Simulation summary

crystal & space group & system & method & remark & result & expt. \\
\hline
monoclinic Pb$_{2}$Bi$_{2}$Te$_{5}$ & Cm & - & GW (G₀W₀@PBE) & doubtful: the step to a band edge, which was taken from another method's bands, may not hold here & theoretical min. direct gap 0.622 eV & - \\
orthorhombic ordered Zn$_{0.5}$Hg$_{0.5}$S$_{0.5}$Te$_{0.5}$ & Pmm2 & +4.5% [100]/[001] shear strain & Stillinger-Weber (force field) & - & strain energy per atom 4.629 meV/atom; shear stress 1.246 GPa & - \\
SbTaF8 & P2/m & - & DFT-r2SCAN & - & conduction-band effective mass 1.16 mₑ & - \\
2H-WTe2 & P63/mmc & +0.75% uniaxial strain along [1-100] & rVV10 & - & volume per atom 26.7 A^3/atom & - \\
cubic SrRuO$_{3}$ & Pm$\bar{3}$m & - & HSEsol & doubtful & maximum local spin moment 1.228 μB & SrRuO3 (perovskite, Pnma): ordered moment = 1.4 μB (for Ru, neutron diffraction) \\
Hf2SSeTe2 & P3m1 & - & rSCAN & doubtful: it includes the strain energy of another functional's geometry & formation energy -1.32 eV/atom & - \\
BaAg2ZrTe4 & Cmm2 & +3% uniaxial strain along [100] & SevenNet-l3i5 (machine-learned potential) & without LO-TO splitting & ω$_{max}$(Γ) 226 cm^-1 & - \\
orthorhombic ordered W$_{0.25}$Mo$_{0.75}$Se$_{2}$ & Pmm2 & - & r2SCAN+rVV10 & - & theoretical min. direct gap 1.320 eV & - \\
tetragonal InSc$_{2}$N$_{3}$ & I4/mmm & - & DFT-r2SCAN & - & G$_{VRH}$ 136.4 GPa; Young's modulus E in the Hill approximation 334.1 GPa; elastic modulus C$_{11}$ 407.6 GPa; elastic modulus C$_{12}$ 78.69 GPa; elastic modulus C$_{13}$ 126.5 GPa & - \\
orthorhombic MnFePtNi & Pmmm & [100] axis strained uniaxially by +0.8% & DFT-PBE & - & maximum first-shell bond length around manganese 2.667 Å; mean transverse normal strain -0.369 % & - \\
2H-SnS$_{2}$ & - & - & r2SCAN+rVV10 & - & theoretical band gap 1.72 eV & band gap = 2.2 eV (2H, indirect) \\
hexagonal ZrOs$_{2}$ & P6$_{3}$/mmc & (0001) in-plane biaxial strain of -2.4% & PET-MAD-S 1.6 (machine-learned potential) & - & volume per atom 16.3 A^3/atom & unstrained ZrOs2 (P63/mmc): volume = 16.57 Å³/atom (diffraction) \\
SrPd2Ge2 & I4/mmm & on the lattice of SrNi2Ge2 & DFT-PBEsol & - & out-of-plane (c-axis) ρλ product 12.48 10⁻¹⁶ Ω m² & - \\
tetragonal ordered Sn$_{0.5}$Ge$_{0.5}$Te & P4/mmm & - & DFT-PBE & doubtful & elastic modulus C$_{44}$ 21.07 GPa; Poisson's ratio (Voigt–Reuss–Hill average) 0.199; longitudinal sound velocity v$_{l}$ (polycrystalline) 3.784 km/s; polycrystalline shear wave velocity 2.318 km/s; Θ$_{D}$ (elastic) 243.5 K & - \\
NbNi3P2 & Pm & - & DFT-PBE & - & unit-cell edge length a 5.908 Å; lattice parameter b 3.566 Å; lattice parameter c 10.49 Å; cell angle beta (conventional cell) 90.90 deg & - \\
Re4S5Se3 & P3m1 & on the lattice of W4S5Se3 & PBE+D3(BJ) & - & average nearest-neighbour interatomic distance 2.441 Å; average nearest-neighbor distance at the 6-coordinate Re site 2.452 Å & - \\